* InGaSSe in P3m1, ε_biax = +0.75% in the (0001) plane: LDA volume per atom 24.2 Å³/atom
* Nd3SiN in Pm-3m: PBEsol volume per atom 21.6 Å³/atom
* Li2PbTe3 in Imm2: HSE06 volume per atom 33.4 Å³/atom
* TiSiO₄ in Cmmm: r2SCAN+D3(BJ) volume per atom 9.0 Å³/atom
* double perovskite MgLa₂GeO₆: SevenNet-l3i5 (machine-learned potential) volume per atom 12.1 Å³/atom
* YScIn₂N₄ in R3m: r²SCAN volume per atom 12.9 Å³/atom
* RbMgBiBr6 in P312: r²SCAN volume per atom 37.8 Å³/atom
* BaAg₃Si in R3m: BEEF-vdW volume per atom 25.0 Å³/atom
* rock-salt AgCl in Fm-3m: r²SCAN volume per atom 21.3 Å³/atom [lab value: volume = 21.33 Å³/atom (diffraction)]
* MgGeZn3O5 in Imm2: LDA volume per atom 12.1 Å³/atom
* Mg₂HfTiN₄ in P2/m: PET-OMat-S (machine-learned potential) volume per atom 10.7 Å³/atom
* CaWO₄ in P2/c: LDA volume per atom 11.9 Å³/atom [lab value: CaWO4 (I41/a): volume = 13.02 Å³/atom (298 K, diffraction)]
* Sr₂Au in Pnnm: OFR2 volume per atom 40.2 Å³/atom
* Ni5ZnAl2 in Cmmm: PBEsol volume per atom 11.2 Å³/atom
* In₄NP₃ in Cm: PBE0 volume per atom 22.7 Å³/atom
* CaCuF₆ in R-3, ε_biax = +1.6% in the (0001) plane: SevenNet-l3i5 (machine-learned potential) volume per atom 14.3 Å³/atom
* 2H-WS₂ in P6₃/mmc, +2% [11-20] uniaxial strain: PET-OMAD-S+D3(BJ) (machine-learned potential) volume per atom 16.7 Å³/atom [lab value: unstrained WS2 (P63/mmc): volume = 17.68 Å³/atom (diffraction)]
* ZrTa2TiSi2 in Cm: PBEsol volume per atom 16.3 Å³/atom
* KLiTlSb in R3m: r2SCAN-L volume per atom 32.4 Å³/atom
* NiAl2 in Fm-3m: SevenNet-0 (machine-learned potential) volume per atom 14.9 Å³/atom
* CsNaHgSe₂ in I-4m2: WC volume per atom 29.7 Å³/atom
* Tl₂PbI₃Cl in Cm: HSE06 volume per atom 46.0 Å³/atom
* BaIrRhO₆ in P312: PBEsol volume per atom 14.6 Å³/atom
* Ca₂La₂CuAgP₄ in Cm: r²SCAN volume per atom 24.5 Å³/atom
* MgCN₂ in R-3m: r²SCAN volume per atom 10.8 Å³/atom
* Zr₂GeN in P6₃/mmc: rev-vdW-DF2 volume per atom 15.8 Å³/atom
* CsS in P-6m2: LDA volume per atom 34.3 Å³/atom [lab value: CsS (Immm): volume = 43.97 Å³/atom (diffraction)]
* CoIr₅ in P4/mmm: r2SCAN+rVV10 volume per atom 13.6 Å³/atom
* InGa2AlSb4 in Amm2, -3% biaxial strain in the (100) plane: r²SCAN volume per atom 29.3 Å³/atom
* BaCaSbBr in R-3m: LDA volume per atom 35.4 Å³/atom
* RbAg₅ in P6/mmm: BEEF-vdW volume per atom 24.6 Å³/atom
* CuCdAlSe3 in Cm: PET-MAD-S 1.6 (machine-learned potential) volume per atom 23.8 Å³/atom